Simulation summary

C₂N₂NbTi₃ (R3̄m, no. 166) | PBEsol | K_0: 295 GPa
ilmenite-type potassium metaantimonate | r2SCAN+rVV10 | K_0: 82 GPa
NaO₄TiV (Pnma, no. 62) | r²SCAN | K_0: 148 GPa
Ge₄Hf₃Sc₂ (Pnma, no. 62) | r²SCAN | K_0: 114 GPa
TiSnO4 (Pmma) | r2SCAN+U | K_0: 182 GPa
B₆HfSc₃ (Amm2, no. 38) | r²SCAN | K_0: 175 GPa
AgSSbSe (Pnma, no. 62) | r2SCAN+D4 | K_0: 36 GPa
FMg₁₆N₂₃Sb₈ (P1, no. 1) | r²SCAN | K_0: 119 GPa
NiAs-type manganese arsenide | r2SCAN+rVV10 | K_0: 73 GPa; vs lab value: bulk modulus = 28.8 GPa (single crystal, Reuss value from compliances measured by Dörfler and Bärner)
Ge₁₅SeTa₄₈ (P1, no. 1) | r²SCAN | K_0: 213 GPa
KScOF2 (P4/mmm) | r²SCAN | K_0: 100 GPa
Cu₂Y (P6/mmm, no. 191) | r²SCAN | K_0: 88 GPa
SeSi₃TiZr (Cmcm, no. 63) | r²SCAN | K_0: 76 GPa
N₃Ni₁₂Zn₄ (Im3̄m, no. 229) | r²SCAN | K_0: 210 GPa
CsSn7Se8S6 (R-3) | r2SCAN+rVV10 | K_0: 27 GPa
AlCu₃O₆Sc₂ (P6₃/mcm, no. 193) | r²SCAN | K_0: 160 GPa
Ba₂CoN₃Na (P2₁/m, no. 11) | r²SCAN | K_0: 34 GPa
C₁₆Hf₁₆Sb₈Ta₄Tl (C2/m, no. 12) | r2SCAN+rVV10 | K_0: 77 GPa
BaZr2N3 (P-3m1) | r²SCAN | K_0: 167 GPa
BaRhIn (P21/c) | r2SCAN+rVV10 | K_0: 33 GPa
Ir₃PdSi₂ (P4̄m2, no. 115) | r²SCAN | K_0: 248 GPa
rock-salt lanthanum nitride | r²SCAN | K_0: 132 GPa; vs lab value: bulk modulus = 135 GPa (rocksalt (B1), powder, 300 K, high-pressure XRD)
N₂NaNb (C2/c, no. 15) | r²SCAN | K_0: 109 GPa
Al₄N₉Y₆Zr₆ (P3̄m1, no. 164) | r²SCAN | K_0: 162 GPa